yttrium zinc titanium oxide (Y2ZnTiO6) (#59) by r²SCAN+U → formation energy from the elements -3.34 eV/atom
YCoGa4 intermetallic (#51) by DFT-r2SCAN → formation energy from the elements -0.46 eV/atom
aluminum monophosphide (#61) by DFT-r2SCAN → formation energy from the elements -0.67 eV/atom [observed: AlP (F-43m): formation enthalpy = -166.5 kJ/mol (single crystal, 298 K)]
actinium cobalt aluminum oxide (Ac2CoAl2O7) (#113) by r²SCAN+U → formation energy from the elements -3.22 eV/atom
gadolinium ruthenium hydride (Gd2RuH6) (#225) by DFT-r2SCAN → formation energy from the elements -0.58 eV/atom
rubidium beryllium chloride (Rb2BeCl4) (#11) by DFT-PBE → formation energy from the elements -1.84 eV/atom
gadolinium cobalt boride (GdCo2B2) (#139) by DFT-PBE → formation energy from the elements -0.55 eV/atom
zirconium bismuth arsenide (Zr2BiAs) (#194) by DFT-r2SCAN → formation energy from the elements -0.97 eV/atom
tantalum vanadium carbide (Ta2VC2) (#166) by r²SCAN+rVV10 → formation energy from the elements -0.65 eV/atom
Mg7Bi (P-6m2) by r²SCAN+rVV10 → formation energy from the elements -0.04 eV/atom
CsPbO(CO3) (#1) by DFT-r2SCAN → formation energy from the elements -1.50 eV/atom
ilmenite CdTiO3 (R-3) by DFT-r2SCAN → formation energy from the elements -2.56 eV/atom [observed: formation enthalpy = -1231 kJ/mol (298 K, Barin's thermochemical tables)]
vanadium ruthenium hydride (VRu3H3) (#156) by DFT-r2SCAN → formation energy from the elements -0.07 eV/atom
NiMn2TeO6 (P21/c) by r²SCAN+U → formation energy from the elements -1.59 eV/atom
LaPdSn2 intermetallic (#63) by DFT-r2SCAN → formation energy from the elements -0.85 eV/atom
nickel aluminum boride (Ni6Al2B) (#225) by DFT-r2SCAN → formation energy from the elements -0.45 eV/atom